SnSiSSe<sub>3</sub>, nanosheet | DFT-HSE06 (remark: doubtful) | ionization energy: 6.1 eV
Rb2PtS2 [Immm], -1.5% biaxial strain in the (001) plane | DFT-PBE | volume: 27 Å³/atom; vs experiment: unstrained Rb2PtS2 (Immm): volume = 26.33 Å³/atom (diffraction)